Computed values

Crystal & Space group & Method & Result & experimental value \\
\hline
Ba3MgC4N8 & R-3m & hybrid DFT (HSE06) & density ρ 3.531 g/cm³; mean distance to the closest neighbouring atom 1.565 Å; unit-cell edge length a 8.173 Å; cell parameter along the c axis 14.55 Å; mean separation ⟨d⟩ between magnesium and its 6 closest neighbors 2.354 Å; mean separation ⟨d⟩ between barium and its 6 closest neighbors 2.782 Å & - \\
ZnZrMg & P4/nmm, #129 & DFT (r2SCAN) & density ρ 5.134 g/cm³; mean distance to the closest neighbouring atom 2.856 Å; unit-cell edge length a 3.121 Å; cell parameter along the c axis 12.02 Å; mean Zr-site bond distance (CN = 13) 3.143 Å & - \\
Zn2Mg2Se3S & Pc, #7 & DFT (r2SCAN) & density ρ 3.939 g/cm³; mean distance to the closest neighbouring atom 2.415 Å; unit-cell edge length a 6.601 Å; lattice constant b 7.045 Å; cell parameter along the c axis 10.46 Å; interaxial angle β in the conventional cell 129.0 degrees & - \\
Pb2TiZr3O4 & Amm2, #38 & DFT (r2SCAN) & density ρ 8.195 g/cm³; mean distance to the closest neighbouring atom 2.343 Å; unit-cell edge length a 5.160 Å; lattice constant b 5.158 Å; cell parameter along the c axis 12.18 Å; mean separation ⟨d⟩ between zirconium and its 4 closest neighbors 2.135 Å & - \\
CuSe2 & Pnnm & DFT (r2SCAN) & density ρ 6.268 g/cm³; mean distance to the closest neighbouring atom 2.412 Å; unit-cell edge length a 5.031 Å; lattice constant b 6.196 Å; cell parameter along the c axis 3.765 Å; average distance from the Se site to its first coordination shell 2.339 Å & a = 5.023, b = 6.196, c = 3.747 Å (on the paper's own axes) \\
RbCdP & P-6m2 & hybrid DFT (HSE06) & density ρ 4.136 g/cm³; mean distance to the closest neighbouring atom 2.942 Å; unit-cell edge length a 4.414 Å; cell parameter along the c axis 5.447 Å; mean Rb-site bond distance (CN = 12) 3.730 Å & - \\
3R-silver indium oxide & - & DFT (r2SCAN) & density ρ 7.166 g/cm³; mean distance to the closest neighbouring atom 2.108 Å; unit-cell edge length a 3.284 Å; cell parameter along the c axis 18.95 Å; mean separation ⟨d⟩ between indium and its 6 closest neighbors 2.180 Å & a = 3.277, c = 18.878 Å (diffraction) \\
Bi2SnZn & R3m, #160 & DFT (r2SCAN) & density ρ 7.246 g/cm³; mean distance to the closest neighbouring atom 2.791 Å; unit-cell edge length a 4.617 Å; cell parameter along the c axis 22.42 Å; mean Bi-site bond distance (CN = 4) 2.846 Å & - \\
Al3MoZr4 & I4/mmm, #139 & DFT (r2SCAN) & density ρ 5.880 g/cm³; mean distance to the closest neighbouring atom 2.899 Å; unit-cell edge length a 4.609 Å; cell parameter along the c axis 14.41 Å; mean Zr-site bond distance (CN = 14) 3.117 Å & - \\
LuNbO4 & Cmc21 & DFT (r2SCAN) & density ρ 7.063 g/cm³; mean distance to the closest neighbouring atom 1.980 Å; unit-cell edge length a 3.788 Å; lattice constant b 15.38 Å; cell parameter along the c axis 5.359 Å; mean separation ⟨d⟩ between lutetium and its 9 closest neighbors 2.563 Å & - \\
Ga4SiGe3O14 & R-3m & DFT (r2SCAN) & density ρ 6.039 g/cm³; mean distance to the closest neighbouring atom 1.869 Å; unit-cell edge length a 6.726 Å; cell parameter along the c axis 15.77 Å; average distance from the Ga site to its first coordination shell 2.201 Å & - \\
Ag6AsPS8 & Pm, #6 & hybrid DFT (HSE06) & density ρ 4.652 g/cm³; mean distance to the closest neighbouring atom 2.280 Å; unit-cell edge length a 6.629 Å; lattice constant b 7.839 Å; cell parameter along the c axis 6.935 Å; interaxial angle β in the conventional cell 90.09 degrees & - \\
VHf3Si4 & Pmmm, #47 & DFT (r2SCAN) & density ρ 8.884 g/cm³; mean distance to the closest neighbouring atom 2.634 Å; unit-cell edge length a 3.735 Å; lattice constant b 4.626 Å; cell parameter along the c axis 7.558 Å; mean Hf-site bond distance (CN = 12) 2.883 Å & - \\
Cd2KRbSb2 & P-3m1, #164 & DFT (r2SCAN) & density ρ 4.559 g/cm³; mean distance to the closest neighbouring atom 3.144 Å; unit-cell edge length a 4.841 Å; cell parameter along the c axis 10.64 Å; mean Sb-site bond distance (CN = 3) 2.796 Å & - \\
SnBa3O4 & I4/mmm, #139 & DFT (r2SCAN) & density ρ 6.236 g/cm³; mean distance to the closest neighbouring atom 2.381 Å; unit-cell edge length a 6.545 Å; cell parameter along the c axis 7.394 Å; mean Sn-site bond distance (CN = 4) 2.121 Å & - \\
K4BeBi2 & R-3m & hybrid DFT (HSE06) & density ρ 3.234 g/cm³; mean distance to the closest neighbouring atom 3.079 Å; unit-cell edge length a 6.050 Å; cell parameter along the c axis 28.35 Å; mean separation ⟨d⟩ between potassium and its 11 closest neighbors 3.991 Å & - \\